First-principles data

Sr2SnO4 (strontium orthostannate) (Pbam), Ge at the Sn position, sublattice concentration 1/4
functional: B3PW91
calculated largest energy gap near the Fermi level: 4.197 eV
calculated HOMO-LUMO gap: 4.197 eV
experiment: undoped Sr2SnO4 (Cmce): optical gap 4.6 eV (roughly, at an unstated temperature, by optical absorption)

In4Cu4Bi3Sb (P-43m)
functional: BEEF-vdW
remark: doubtful: it includes the strain energy of another functional's geometry
InCuSb–InCuBi mixing energy (F-43m endmembers as reference): -0.444 meV/atom

TiTaWAl (F-43m), (110) surface, 4.5 Å film
functional: PBEsol
specific surface energy: 2.45 J/m²

Zr2CrZn (110) surface (P4/mmm), t_film = 4.6 Å
functional: r2SCAN
electron work function: 4.22 eV